According to r2SCAN, orthorhombic ScMn10Si2 [Cmcm] has a mean atomic volume of 14 Å^3/atom.
According to r2SCAN, orthorhombic Ca2Zn5Sn [Cmcm] has a mean atomic volume of 20 Å^3/atom.
According to r2SCAN, monoclinic Sr3CeTh2N6 [C2/m] has a mean atomic volume of 18 Å^3/atom.
According to r²SCAN+rVV10, trigonal Rb2Gd2Te3S [P3m1] has a mean atomic volume of 35 Å^3/atom.
According to r2SCAN, Cu4Au3 [I4/mmm] has a mean atomic volume of 14 Å^3/atom.
At the r2SCAN level, orthorhombic SrYAuSi3 [Fmmm] shows a mean atomic volume of 21 Å^3/atom.
At the r²SCAN+rVV10 level, Rb2MgTlSb2 [Ibam] shows a mean atomic volume of 36 Å^3/atom.
According to r2SCAN, tetragonal Sr2Pt4Zn3In [P-4m2] has a mean atomic volume of 20 Å^3/atom.
According to r²SCAN+U, LaTi6O12 [Cm] has a mean atomic volume of 12 Å^3/atom.
According to r2SCAN, Sc2Zn2Ga [Cmmm] has a mean atomic volume of 18 Å^3/atom.
According to r2SCAN, monoclinic Sc2Rh3Ga2 [C2/m] has a mean atomic volume of 16 Å^3/atom.
According to r2SCAN, orthorhombic BiCdVO5 [Pna2_1] has a mean atomic volume of 14 Å^3/atom. In the lab, it shows a volume of 14.37 Å³/atom (diffraction).
According to r2SCAN, hexagonal Y3Co4Al12 [P6_3/mmc] has a mean atomic volume of 16 Å^3/atom.
At the r²SCAN+rVV10 level, monoclinic K3Sc2VSe6 [C2/m] shows a mean atomic volume of 25 Å^3/atom.
According to r²SCAN+rVV10, tetragonal YAuTe2 [P-42_1m] has a mean atomic volume of 28 Å^3/atom.
At the r2SCAN level, Ti2Cu4Zn [Immm] shows a mean atomic volume of 13 Å^3/atom.
At the r2SCAN level, RbOsV2O8 [C2/m] shows a mean atomic volume of 17 Å^3/atom.
According to r²SCAN+U, cubic BiCu3Ni4O12 [Im-3] has a mean atomic volume of 9 Å^3/atom.
At the r2SCAN level, tetragonal Sr5Zn3 [P4/mmm] shows a mean atomic volume of 35 Å^3/atom.
At the r2SCAN level, rhombohedral Y4IrAg3 [R-3m] shows a mean atomic volume of 23 Å^3/atom.
According to r²SCAN+rVV10, triclinic C12H12N4S2 [P-1] has a mean atomic volume of 10 Å^3/atom.
At the r2SCAN level, monoclinic Ca2Pt2Zn3Ga [Cm] shows a mean atomic volume of 19 Å^3/atom.
According to r2SCAN, tetragonal Li4Mg2HgGa [P-4m2] has a mean atomic volume of 18 Å^3/atom.
At the r2SCAN level, orthorhombic RhCuAl2 [Cmme] shows a mean atomic volume of 13 Å^3/atom.